Computed values

strontium diazenide (SrN₂) in I4/mmm
functional: PBEsol
lattice parameter a: 3.776 Å
cell length c: 6.230 Å
ρ_calc: 4.322 g/cm3
mean distance to the closest neighbouring atom: 1.663 Å
measured: a = 3.805, c = 6.296 Å (298 K, powder X-ray diffraction)

MgZn₃S₂Se₂ in P3m1, +2% uniaxial strain along [1-100]
functional: SevenNet-0 (machine-learned potential)
volume per atom: 22.9 A^3/atom